DFT results

Calculations on In$_{2}$GaAlO$_{6}$ (space group Cm, No. 8) with r2SCAN+rVV10 yield a calculated smallest valence-to-conduction band gap at the same k-point of 2.541 eV.
Calculations on Pb2ZrTiO6 (space group I4mm) (-1% biaxial strain in the (001) plane) with DFT-PBEsol (remark: doubtful) yield an electron band mass of 0.83 m0.
Calculations on Al$_{4}$PAs$_{2}$Sb (space group Pm, No. 6) (-0.75% equibiaxial strain in (010)) with GFN1-xTB (tight binding) yield a strain energy E$_{s}$ of 0.937 meV per atom and a half-trace of the in-plane stress tensor (compression negative) of -0.893 GPa.
With PET-OMAD-S+D3(BJ) (machine-learned potential), we obtain for In$_{2}$SeS (space group P$\bar{6}$m2, No. 187) a lowest ω$_{opt}$(Γ) (< 0 if imaginary) of 22.83 1/cm.
Calculations on Sr2ScBiO6 (space group P4/mmm) with vdW-DF2 yield a cell volume per atom of 15.7 A^3/atom.
Calculations on a two-dimensional crystal of MoReS$_{2}$Se$_{2}$ (+4.5% in-plane uniaxial strain perpendicular to the shortest lattice vector, other dimensions fixed) with PET-MAD-S 1.6 (machine-learned potential) yield a strain energy E$_{s}$ of 14.63 meV per atom and a uniaxial stress as force per unit width (positive for tension) of 3.366 N/m.
With DFT (LDA), we obtain for Cd$_{3}$MgZn$_{2}$O$_{6}$ (space group P31m, No. 157) (under uniaxial strain of -1% in the [11$\bar{2}$0] direction) a calculated smallest valence-to-conduction band gap at the same k-point of 0.258 eV.
In the lab, LaNbO4 (monoclinic fergusonite, C2/c) shows a band gap of 4.35 eV (powder, UV-vis diffuse reflectance). With rSCAN, we obtain for LaNbO$_{4}$ (space group P$\bar{4}$m2, No. 115) a calculated bandgap energy of 1.73 eV.
Calculations on HfZrSi$_{2}$O$_{8}$ (space group I$\bar{4}$m2, No. 119) with DFT-PBE yield a calculated bandgap energy of 4.70 eV.
Calculations on MgCu$_{2}$TiTe$_{4}$ (space group I$\bar{4}$, No. 82) with DFT-PBEsol (remark: doubtful) yield a harmonic average of the effective mass of holes over crystal directions of 0.865 m0.
With DFT-PBE, we obtain for IrCoCu4Al6 (space group P2/m) (at 8 GPa) a mean density of states in a window of roughly ±0.4 eV centred on E$_{F}$ of 0.337 states/eV per atom.
In experiments on unstrained NaH (Fm-3m), the volume is 14.53 Å³/atom (diffraction). With PET-OMat-S (machine-learned potential), we obtain for rock-salt NaH (+1% equibiaxial strain in (001)) a cell volume per atom of 14.3 A^3/atom.